{"compound": "MgNi3", "space_group": "P63/mmc", "system": "(10-10) surface, 8.9 Å film", "method": "PBEsol+SOC", "work function φ [eV]": 4.0}
{"compound": "Pd5HgAs", "space_group": "P4/mmm", "method": "HISS", "DOS near EF (about ±0.4 eV) [states/eV per atom]": 0.259}
{"compound": "(110) InBN2 surface", "space_group": "I-42d", "system": "4.8 Å slab", "method": "HSEsol", "E_vac − E_VBM [eV]": 5.2}
{"compound": "(100) La4SSe5 surface", "space_group": "Immm", "system": "8.6 Å slab", "method": "r2SCAN meta-GGA", "electron affinity (EA) [eV]": 3.4}
{"compound": "(111) ThS2 surface", "space_group": "Fm-3m", "system": "11.4 Å slab", "method": "HSE12s", "calculated minimum direct band gap [eV]": 3.506}
{"compound": "(100) BiPO4 surface", "space_group": "Cmcm", "system": "7.0 Å slab", "method": "HSEsol", "electron affinity (EA) [eV]": 1.8}
{"compound": "Ti5Si3O", "space_group": "P6_3/mcm", "system": "N_i (q = 0) defect, simulation box of 36 atoms", "method": "r2SCAN meta-GGA", "maximum atomic displacement in the host lattice [Å]": 0.522}
{"compound": "MgNbPd6", "space_group": "P4/mmm", "system": "Sc_Nb defect, 1 of 4 replaced", "method": "HSE06 hybrid DFT", "DOS near EF (about ±0.4 eV) [states/eV per atom]": 0.404}
{"compound": "L12 Pt3In", "space_group": "Pm-3m", "system": "Ta substituting for In, 1 in 8", "method": "WC", "remark": "doubtful: it includes the strain energy of another functional's geometry", "ΔE_sub [eV]": -2.4}
{"compound": "Si5Ge4Sn", "space_group": "C2", "method": "vdW-DF-cx", "remark": "doubtful: it includes the strain energy of another functional's geometry", "formation energy [eV atom⁻¹]": 0.0}
{"compound": "Co2Ni5RuGe2Si6", "space_group": "P1", "method": "HSE06 hybrid DFT", "DOS near EF (about ±0.4 eV) [states/eV per atom]": 0.260}
{"compound": "In5N2P2Sb", "space_group": "I-4m2", "system": "V_In (q = 0) defect (next to 4 P), simulation box of 30 atoms", "method": "r2SCAN meta-GGA", "DOS near EF (about ±0.4 eV) [states/eV per atom]": 0.256}
{"compound": "(110) Nb2MoZn surface", "space_group": "P4/mmm", "system": "6.9 Å slab", "method": "PET-OMat-S (machine-learned potential)", "surface energy γ [J/m²]": 2.1}
{"compound": "KSnFI2", "space_group": "P2_1/m", "system": "isolated sheet, 2 monolayers", "method": "r²SCAN+D3(BJ)", "E_vac − E_VBM [eV]": 5.7}
{"compound": "(111) La6CSb2 surface", "space_group": "Fm-3m", "system": "17.3 Å slab", "method": "r²SCAN+D3(BJ)", "DOS near EF (about ±0.2 eV) [states/eV per atom]": 1.181}
{"compound": "MgZnAg4Si2S8", "space_group": "Amm2", "method": "DFT (PBEsol)", "vL (polycrystal) [km/s]": 4.793, "speed of sound (shear waves, polycrystal) [km/s]": 2.165, "θD from the mean sound velocity [K]": 265.1}
{"compound": "Nb3MoRu2", "space_group": "P4/mmm", "method": "rMS-RPBEl", "DOS near EF (about ±0.4 eV) [states/eV per atom]": 0.841}
{"compound": "Ti2MnIr2CoAl2", "space_group": "P-4m2", "system": "V_Ti (q = 0) defect, relative to the pure elements, supercell of 32 atoms", "method": "SOGGA", "remark": "doubtful: it includes the strain energy of another functional's geometry", "defect formation enthalpy ΔHf [eV]": 4.9}
{"compound": "Cu4SiGeS6", "space_group": "P1", "method": "HSE06 hybrid DFT", "ρ [g/cm³]": 4.180, "mean nearest-neighbour (NN) spacing [Å]": 2.198, "lattice parameter a [Å]": 6.392, "unit-cell parameter b [Å]": 6.359, "unit-cell parameter c [Å]": 6.465, "average distance from Si to its 4 nearest neighbors [Å]": 2.153}
{"compound": "Zn6Se5Te", "space_group": "P31m", "system": "neutral Zn vacancy (site 2 of 3), 36-atom cell", "method": "r²SCANh", "remark": "doubtful: the k-mesh, or the interpolation on it, may be too coarse", "calculated largest gap near EF [eV]": 2.042, "net magnetic moment of the simulation cell (spin only) [μ_B]": 2, "maximum site-projected spin moment [μ_B]": 0.143}
{"compound": "UPS", "space_group": "P4/nmm", "method": "r2SCAN meta-GGA", "DOS near EF (about ±0.4 eV) [states/eV per atom]": 0.832, "spin polarisation of the electronic states near the Fermi level [%]": 79.25, "maximum site-projected spin moment [μ_B]": 2.419, "experiment": "ordered moment = 1.6 μB (ZrSiS type, for U)"}
{"compound": "(100) NbAsO5 surface", "space_group": "P4/n", "system": "9.9 Å slab", "method": "DFT (PBEsol)", "calculated minimum direct band gap [eV]": 2.359}
{"compound": "(100) Sr4Sb2O surface", "space_group": "I4mm", "system": "9.9 Å slab", "method": "HSE06 hybrid DFT", "calculated minimum direct band gap [eV]": 0.774}
{"compound": "Hf2FeCo3Ni3", "space_group": "P1", "method": "r2SCAN meta-GGA", "atomic volume [Å³ per atom]": 13}
{"compound": "Ti4Mo", "space_group": "P21/m", "system": "(100) surface, 8.9 Å film", "method": "DFT (PBEsol)", "DOS near EF (about ±0.2 eV) [states/eV per atom]": 1.643}
{"compound": "Hf2NbS3Te3", "space_group": "P3m1", "system": "V_Hf (q = 0) defect (next to 6 S), simulation box of 36 atoms", "method": "r²SCAN+D3(BJ)", "average outward displacement of the defect's nearest neighbors [Å]": 0.063, "maximum atomic displacement in the host lattice [Å]": 0.314}
{"compound": "Rh2Ge", "system": "film with its surfaces parallel to the (100) planes, around 11 angstroms thick, outermost rhodium swapped out for cobalt", "method": "DFT (PBEsol)", "mean nearest-neighbour (NN) spacing [Å]": 2.460, "distance between the outermost atomic planes [Å]": 9.559, "separation between a replacement atom and the closest atom in the rest of the thin film [Å]": 2.415}
{"compound": "Ba2OHI", "system": "(100) film, about 12 Å thick (on the ordered crystal's own axes), with Pb for the outermost Ba", "method": "TASK", "electron affinity (EA) [eV]": 0.8}
{"compound": "Sc3MnC3", "space_group": "Cmcm", "method": "HSE06 hybrid DFT", "remark": "doubtful: it includes the strain energy of another functional's geometry", "formation energy [eV atom⁻¹]": -0.3}
{"compound": "ZrTi3Ni4Ge4", "space_group": "P-43m", "method": "HSE06 hybrid DFT", "ρ [g/cm³]": 6.927, "mean nearest-neighbour (NN) spacing [Å]": 2.438, "lattice parameter a [Å]": 5.669, "average distance from Ti to its 4 nearest neighbors [Å]": 2.438, "average distance from Zr to its 4 nearest neighbors [Å]": 2.507}
{"compound": "Ga3Al4P6As", "space_group": "R3m", "system": "Cu_i (q = 0) defect, simulation box of 56 atoms", "method": "TASK", "calculated largest gap near EF [eV]": 1.479, "calculated HOMO-LUMO gap [eV]": 0.000}
{"compound": "Cu2HgSnS4", "space_group": "Pmn2_1", "method": "HSE06 hybrid DFT", "calculated minimum direct band gap [eV]": 0.742, "experiment": "Cu2HgSnS4 (I-42m): band gap = 0.83 eV (powder, UV/Vis/NIR diffuse reflectance)"}